InAlAsSb (No. 156), in the InAlPSb lattice by HSE06 => theoretical minimum vertical band gap 0.893 eV
BaFCl (P4/nmm), on the lattice of PbFCl by vdW-DF2 => theoretical minimum vertical band gap 5.684 eV
SnSiO4 (No. 3), biaxially strained by -0.8% in the (100) plane by r2SCAN => theoretical minimum vertical band gap 2.808 eV
MgPbO2, 2D slab, +1% in-plane biaxial strain by HSE06@PBE => theoretical minimum vertical band gap 3.043 eV
InF3 (indium fluoride) (No. 221), biaxially strained by -3.6% in the (001) plane by PBEsol => theoretical minimum vertical band gap 4.729 eV [expt.: unstrained InF3 (R-3c): band gap 8.2 eV]
Ga2AlP3 (I-4m2), -1.6% biaxial strain in the (001) plane by PBEsol => theoretical minimum vertical band gap 1.778 eV
Sb2AsPSe8, 2D slab by HSE06@PBE => theoretical minimum vertical band gap 1.145 eV
Hf2ZrTiS8 (P2/m), +1.5% uniaxial strain along [010] by GW (G0W0 from PBE) => theoretical minimum vertical band gap 1.431 eV
ScIn2N3 (Cmc21) by PBEsol => theoretical minimum vertical band gap 1.650 eV
CsNbO3 (cesium niobate) (No. 38) by GW (G0W0 from PBEsol) => theoretical minimum vertical band gap 6.384 eV
YLu2AlN4 (No. 160) by HSE06 => theoretical minimum vertical band gap 2.257 eV
NaLaZrTiO6 (No. 10) by HSE06 => theoretical minimum vertical band gap 3.850 eV
PbS (lead sulfide) (No. 225), in the PbSe lattice by GW (G0W0 from PBE) => theoretical minimum vertical band gap 1.147 eV [expt.: unstrained PbS (rocksalt, Fm-3m): smallest direct gap 0.41 eV (300 K)]
BaTi2O5 (barium dititanate) (No. 5), biaxially strained by -3.6% in the (100) plane by PBE0 => theoretical minimum vertical band gap 4.735 eV
α-cesium lead bromide by GW (G0W0 from PBEsol) => theoretical minimum vertical band gap 2.467 eV
In2Ga2AlN5 (No. 20) by PBE => theoretical minimum vertical band gap 0.675 eV
TiZr3O8 (I4/mmm) by HSE06 => theoretical minimum vertical band gap 3.317 eV
NbNO (No. 109), +2% axial strain in the [110] direction by PBEsol => theoretical minimum vertical band gap 1.391 eV [expt.: NbNO (P21/c): band gap 2.1 eV (film)]
Y2GeSiO7 (No. 8) by LDA => theoretical minimum vertical band gap 4.203 eV
Cd3Sb2 (No. 224) by HSE06 (remark: doubtful: the k-points may have missed a band edge, or a crossing of bands) => theoretical minimum vertical band gap 0.330 eV
Si2CO6 (No. 21) by HSE06@PBE => theoretical minimum vertical band gap 7.965 eV
Ca3GeS (No. 74) by HSE06 => theoretical minimum vertical band gap 1.118 eV
tetragonal barium titanate (No. 99), at 8 gigapascals by GW (G0W0 from PBE) => theoretical minimum vertical band gap 3.343 eV [expt.: BaTiO3 (tetragonal, P4mm) at ambient pressure: smallest direct gap 3.13 eV (single crystal, 298 K, from k^2 extrapolation, optical absorption edge)]
HfZr2TiO8 (No. 111), biaxially strained by +1.5% in the (001) plane by SCAN => theoretical minimum vertical band gap 3.746 eV